SnS [Cmcm, No. 63], constrained to the SnSe lattice by LDA → calculated direct gap E_g,dir 0.717 eV; vs experiment: unstrained SnS (orthorhombic puckered-layer (Pmcn), Pnma): smallest direct gap 1.28 eV (300 K, polarized reflection/transmission)
wurtzite InN [P63mc], +1% biaxial strain in the (0001) plane by MACE-MPA-0 (machine-learned potential) → average volume per atom 16.4 A^3/atom; vs experiment: unstrained InN (P63mc): volume 15.39 Å³/atom (diffraction)
CuBiCl₄ [C2/m, No. 12] by PBE (remark: doubtful) → hole effective mass (harmonic mean over directions) 2.345 m₀
Hf₅NbCN₅ [P3m1, No. 156], at a pressure of 16 GPa by PET-OMat-S (machine-learned potential) → average volume per atom 11.1 A^3/atom
ScB₇N₈ [P-6m2, No. 187] by vdW-DF2 → density of states N(E) averaged over approximately E_F ± 0.4 eV 0.085 states/eV per atom
Ge₅Si [Imm2, No. 44] by PBEsol → longest Si bond length in the first coordination shell 2.419 Å
Ag₂Cu₃NiSn₂ [Pm, No. 6], [001] axis strained uniaxially by +1% by PBEsol → calculated bandgap 0.00 eV
ZrMoS₄ [P-6m2, No. 187], [11-20] axis strained uniaxially by +1.5% by PBE+D3(BJ) → average volume per atom 19.4 A^3/atom
NaSc₂LiO₄ [C2/m, No. 12] by WC (remark: doubtful) → average electron effective mass 1.10 m₀
SrBeO2 [Cmcm] by r²SCAN → mass density 4.790 g/cm3, average distance from each atom to its closest neighbor 1.895 Å, length of lattice vector a 3.122 Å, lattice parameter b 10.89 Å, c lattice constant 5.247 Å, mean Be-site bond distance (CN = 4) 1.716 Å
Ge₂NPO [Cc, No. 9], +3.6% (001) biaxial strain, out-of-plane dimension fixed by PBE → calculated bandgap 2.00 eV
RbSnBr₂I [P4/mmm, No. 123] by PBE+D3(BJ) → elastic constant C33 46.60 GPa, elastic constant C44 3.90 GPa
δ′-NbN [P6₃/mmc, No. 194] by PET-OMat-S (machine-learned potential) → formation energy from the elements -0.94 eV atom⁻¹; vs experiment: NbN (phase not stated): formation enthalpy -59 kcal/mol, or -1.28 eV/atom (298 K)
cubic CdIn₂S₄ by LDA → average volume per atom 22.0 A^3/atom; vs experiment: volume 22.48 Å³/atom (diffraction)
La₂TiGaO₆ [P4/mmm, No. 123] by PET-OMat-S (machine-learned potential) → average volume per atom 12.2 A^3/atom
TaWS4 [Cm] by PBE+D3(BJ) → density of states N(E) averaged over approximately E_F ± 0.2 eV 0.412 states/eV per atom